compound & symmetry & system & method & remark & result & experiment \\
\hline
hexagonal LiBaAs (lithium barium arsenide) & P-6m2 & +2.4% (0001) biaxial strain & RPBE & without LO-TO splitting & top zone-centre optical mode 305 cm^-1 & - \\
cubic LaFeO3 (lanthanum ferrite) & Pm-3m & 3 GPa & PBEsol & - & a-axis lattice constant 3.788 angstrom; density 7.417 g/cc; average nearest-neighbor distance 2.051 angstrom; shortest Fe–X distance (X in the first shell) 1.894 angstrom; longest Fe–X distance (X = first-shell neighbor) 1.894 angstrom; volumetric change -1.532 % & LaFeO3 (orthorhombic perovskite, Pbnm setting, Pnma) at ambient pressure: density 6.656 g/cm³ (X-ray density) \\
trigonal ordered CdS0.375Te0.625 & P3m1 & +2% [0001] uniaxial strain & PBEsol & - & strain energy Es 1.937 meV atom⁻¹; uniaxial stress (tension positive) 1.124 GPa & - \\
orthorhombic Eu3Co3Ga intermetallic & Cmcm & - & PBE+U & - & a-axis lattice constant 4.330 angstrom; b-axis lattice constant 10.95 angstrom; unit-cell edge length c 12.92 angstrom & - \\
monoclinic HfTi5C3N3 & Cm & biaxially strained by +3.6% in the (100) plane, cell otherwise fixed & GFN1-xTB (tight binding) & - & strain energy Es 39.45 meV atom⁻¹; mean biaxial stress (tension positive) 15.67 GPa & - \\
rhombohedral ordered In1.5Ga0.5O3 & R3 & - & LDA & doubtful & mh* (harmonic average over directions) 1.624 m_e & - \\
rhombohedral Ga5AlAs6 (gallium aluminum arsenide) & R3 & +3.6% (0001) biaxial strain & LDA & - & theoretical E_gap 0.00 eV & - \\
rhombohedral CaBi2SnO6 (calcium bismuth tin oxide) & R-3 & +1.5% (0001) biaxial strain & PBE & - & strain energy Es 3.659 meV atom⁻¹; mean biaxial stress (tension positive) 2.598 GPa & - \\
tetragonal YTaO4 (yttrium tantalate) & P-4m2 & - & r2SCAN+D3(BJ) & - & lowest zone-centre optic mode frequency (negative when imaginary) -175.8 cm^-1 & - \\
ordered WTe1.5S0.5 & - & freestanding sheet, biaxially strained in plane by -1.5% & PBEsol & doubtful & valence band maximum below the vacuum level 5.10 eV & - \\
trigonal BiGa4AlN6 (bismuth gallium aluminum nitride) & P3m1 & - & PET-MAD-S 1.6 (machine-learned potential) & without LO-TO splitting & top zone-centre optical mode 731 cm^-1 & - \\
trigonal ReHfTe4 (rhenium hafnium telluride) & P3m1 & - & rev-vdW-DF2 & - & atomic volume 27.8 Å3/atom & - \\
tetragonal PbTi2NbO6 (lead titanium niobium oxide) & P4/mmm & - & PBE & - & theoretical E_gap 0.00 eV & - \\
rhombohedral In4BAsSb4 & R-3m & - & r2SCAN & - & electronic DOS in a window of about ±0.2 eV centered on the Fermi energy 0.478 states/eV per atom & - \\
trigonal ordered W0.375Mo0.625N & P3m1 & 4 GPa & r2SCAN & - & atomic volume 10.0 Å3/atom & - \\
tetragonal CoPt3Ge2Si2 & P4mm & - & PBEsol & - & density 12.32 g/cc; average nearest-neighbor distance 2.457 angstrom; a-axis lattice constant 4.764 angstrom; unit-cell edge length c 5.020 angstrom; average distance from the Pt site to its 10 nearest neighbors 2.691 angstrom & - \\
cubic LiRhPdBi intermetallic & F-43m & - & PBEsol & - & formation energy from the elements -0.30 eV/atom & - \\
hexagonal Ge3Hf3N8 & P-6 & biaxially strained by +2% in the (0001) plane, cell otherwise fixed & PBEsol & - & theoretical direct gap Eg,dir 1.422 eV & - \\
cubic BaZrO3 & Pm-3m & started as P4mm & HSE06@PBE & - & theoretical direct gap Eg,dir 5.296 eV & smallest direct gap 5.3 eV (cubic perovskite, Γ-Γ) \\
rocksalt indium monotelluride & - & +0.5% (001) biaxial strain & PBE & - & lowest zone-centre optic mode frequency (negative when imaginary) 71.52 cm^-1 & - \\
orthorhombic La2S3 (lanthanum sulfide) & Pnma & +0.5% (001) biaxial strain & LDA & - & longest La–X distance (X = first-shell neighbor) 3.093 angstrom; strain component in the direction normal to (001) -0.436 % & - \\
hexagonal Ti3Ir3GeSi2 & P-6 & -1% (0001) biaxial strain & PET-OMAD-S (machine-learned potential) & - & strain energy Es 3.427 meV atom⁻¹; mean biaxial stress (tension positive) -3.878 GPa & - \\
low quartz (silica) & - & ε = +3% along [1-100], all other strain components zero & PBE & - & theoretical direct gap Eg,dir 5.876 eV & unstrained SiO2 (P42/mnm): optical gap 8.75 eV (single crystal, 290 K, optical absorption threshold) \\
monoclinic AgMnSi2O6 & C2/c & - & PBE+U & - & net magnetic moment μ 0.40 μB per atom & - \\
TiN (titanium nitride) & - & - & WC & - & electronic DOS in a window of about ±0.2 eV centered on the Fermi energy 0.422 states/eV per atom; average Fermi velocity 7.075 10⁵ m/s & - \\
TaSi4C5 & R3m & - & PET-OMat-S (machine-learned potential) & without LO-TO splitting & top zone-centre optical mode 844 cm^-1 & - \\
brezinaite (Cr3S4) & - & - & LAK & not the ground state & electronic DOS in a window of about ±0.2 eV centered on the Fermi energy 0.186 states/eV per atom; spin polarization near the Fermi level 86.43 %; maximum site-projected spin moment 3.471 Bohr magnetons & ordered moment 2.3 μB (monoclinic, for Cr, neutron diffraction) \\
orthorhombic NbRu3O8 (niobium ruthenium oxide) & Cmmm & -2% (100) biaxial strain & GFN1-xTB (tight binding) & - & atomic volume 10.4 Å3/atom & - \\
tetragonal Cu3Ni5 intermetallic & I4/mmm & - & PBE & - & a-axis lattice constant 5.013 angstrom; unit-cell edge length c 7.154 angstrom; density 8.943 g/cc; average nearest-neighbor distance 2.506 angstrom & - \\
beta-potassium bismuth sulfide & - & - & PBE & without LO-TO splitting & top zone-centre optical mode 244 cm^-1 & - \\
zinc-blende GaAs & F-43m & - & RPBE+D4 & - & atomic volume 22.3 Å3/atom & volume 22.59 Å³/atom (diffraction) \\
tetragonal Sr2ZrTiO6 (strontium zirconium titanium oxide) & P4/mmm & - & r2SCAN & - & theoretical E_gap 2.29 eV & - \\